[PET-MAD-S 1.6 (machine-learned potential)] hexagonal YAl3C3 [P63/mmc, hexagonal]: formation enthalpy = -0.48 eV per atom
[LDA] Na3TaS4 [P-43m] (remark: doubtful): electron effective mass = 2.00 m₀
[GGA-PBEsol] Ba3SrCl8 [Pm-3m]: average ε∞ = 3.042, average lattice thermal conductivity at 300 K = 2.016 W/(m·K), directionally averaged lattice thermal conductivity at 300 K without isotope scattering = 2.029 W/(m·K), polarization-averaged long-wavelength refractive index = 1.744, birefringence Δn (ne − no) = 0.000
[GW (G0W0 from HSE06)] monoclinic CaSbO2Cl [P21/m, monoclinic], biaxially strained by +1% in the (001) plane: calculated bandgap energy = 5.46 eV
[HSE06] Ge2Pb5C [Pmm2] (remark: doubtful: it relaxed to a cell whose proportions differ from the given one's by over 8%): calculated bandgap energy = 0.00 eV
[TM] cubic Ba2As [Fm-3m, cubic]: average volume per atom = 39.2 Å^3/atom; vs observed: Ba2As (I4/mmm): volume = 38.07 Å³/atom (diffraction)
[HSE06] GaGeIO6 [P312]: calculated bandgap energy = 2.43 eV
[GGA-PBEsol] orthorhombic Ca3SeC3 [Cmmm, orthorhombic]: transverse wave speed cT in a polycrystalline solid = 3.070 km s⁻¹, Debye temperature (elastic) = 373.0 K
[GGA-PBEsol] rhombohedral Mg2AlGa3O8 [R-3m, rhombohedral]: formation enthalpy = -2.41 eV per atom
[r²SCAN] tetragonal TaZn [P4/mmm, tetragonal]: density of electronic states g(E) within roughly 0.2 eV on either side of the Fermi level = 0.376 states/eV per atom, mean carrier speed at the Fermi energy = 7.091 10⁵ m/s, direction-averaged Drude plasma frequency = 5.938 eV, in-plane Drude plasma frequency = 6.770 eV, direction-averaged resistivity scaling figure of merit (ρ0λ) = 10.71 10⁻¹⁶ Ω m², in-plane ρλ product = 8.419 10⁻¹⁶ Ω m²
[r2SCAN+D3(BJ)-ATM] trigonal Mg2Zn2SSe3 [P3m1, trigonal], -2% [11-20] uniaxial strain: average volume per atom = 23.2 Å^3/atom
[r2SCAN+D3(BJ)] Be2HgSSe2 [Cmc21]: calculated direct gap Eg,dir = 2.302 eV
[LDA] monoclinic SbAlPAs [Cc, monoclinic], constrained to the TlAlPAs lattice: density of electronic states g(E) within roughly 0.2 eV on either side of the Fermi level = 0.347 states/eV per atom
[SOGGA] tetragonal TiZn2Si [P4/mmm, tetragonal]: density of electronic states g(E) within roughly 0.2 eV on either side of the Fermi level = 0.296 states/eV per atom, mean carrier speed at the Fermi energy = 6.345 10⁵ m/s, VRH shear modulus G = 86.58 GPa, VRH Young's modulus = 214.2 GPa, stiffness matrix element C11 = 246.9 GPa, stiffness matrix element C12 = 88.32 GPa
[LDA] tetragonal Na2GeN2 [I4/mmm, tetragonal] (remark: without LO-TO splitting): highest optical phonon frequency at Γ = 964 cm-1
[PET-OMat-S (machine-learned potential)] tetragonal Pb2VO4 [I4/mmm, tetragonal], constrained to the Ba2VO4 lattice: softest optical mode frequency at q = 0 (negative if unstable) = -124.6 cm-1
[GGA-PBEsol] triclinic LiC2HO2 [P-1, triclinic], +3% [100] uniaxial strain (remark: without LO-TO splitting): highest optical phonon frequency at Γ = 3087 cm-1
[GGA-PBEsol] hexagonal BaAuSn [P63/mmc, hexagonal]: intrinsic resistivity at 300 K = 100.2 μΩ·cm
[optB86b-vdW] YScSe2 [R3m]: formation enthalpy = -1.77 eV per atom
[HSE06+D3(BJ)] trigonal Sn2HfS3Se3 [P3m1, trigonal] (remark: without LO-TO splitting): highest optical phonon frequency at Γ = 348 cm-1
[GGA-PBEsol] rock-salt CsBr [Fm-3m, cubic]: VRH shear modulus G = 5.69 GPa, VRH Young's modulus = 14.83 GPa, energy relative to the CsCl-type phase = -5.49 meV/atom, polycrystalline Poisson's ratio ν (Hill average) = 0.304, aggregate compressional wave velocity VP = 2.308 km s⁻¹; vs observed: CsBr (CsCl type, Pm-3m): longitudinal speed of sound = 2.478 km/s (single crystal, 298 K, Hill average of single-crystal constants, ultrasonic pulse); CsBr (Pm-3m): shear modulus = 8.9 GPa (polycrystal, 293 K, Hill average computed from single-crystal elastic constants), Young's modulus = 23.4 GPa (polycrystal, 220 K, Hill average computed from single-crystal elastic constants), Poisson's ratio = 0.257 (polycrystal, 300 K, Hill average computed from single-crystal elastic constants)
[r²SCAN] Ca2Y2AgAuTe6 [Amm2], +1% biaxial strain in the (001) plane: strain energy per atom = 1.349 meV/atom, mean in-plane stress σ∥ (positive = tensile) = 0.717 GPa
[GGA-PBEsol] tetragonal ZnPbAs2 [I-42d, tetragonal]: formation enthalpy = 0.01 eV per atom
[PET-MAD-S 1.6 (machine-learned potential)] tetragonal ZnAl2SnN4 [I-42m, tetragonal]: average volume per atom = 11.8 Å^3/atom
[r²SCAN] Mo6B3C [Amm2], -1.5% biaxial strain in the (001) plane (remark: without LO-TO splitting): highest optical phonon frequency at Γ = 584 cm-1
[GGA-PBEsol] tetragonal WCo2Cu [I4/mmm, tetragonal], constrained to the WRh2Cu lattice: softest optical mode frequency at q = 0 (negative if unstable) = 60.85 cm-1
[SevenNet-0 (machine-learned potential)] orthorhombic Ti3NbN4 [Pmm2, orthorhombic]: softest optical mode frequency at q = 0 (negative if unstable) = 149.7 cm-1
[r2SCAN+rVV10] tetragonal W5Cr [P4/mmm, tetragonal]: average volume per atom = 15.1 Å^3/atom
[r²SCAN] orthorhombic PbSn3Te3Se [Amm2, orthorhombic]: calculated density = 6.618 g/cm³, lattice constant a = 4.455 Å, b = 12.67 Å, cell length c = 9.117 Å, mean nearest-neighbour (NN) distance of tellurium for a coordination number of 6 = 3.214 Å, mean nearest-neighbour (NN) distance of selenium for a coordination number of 6 = 3.108 Å
[HSE06] monoclinic GeSi4C5 [Cm, monoclinic]: average volume per atom = 11.2 Å^3/atom
[PET-MAD-S 1.6 (machine-learned potential)] orthorhombic BaGeF4 [Amm2, orthorhombic]: bulk elastic modulus = 46 GPa
[HSE06] tetragonal La3AuCu2 [P4/mmm, tetragonal]: calculated bandgap energy = 0.00 eV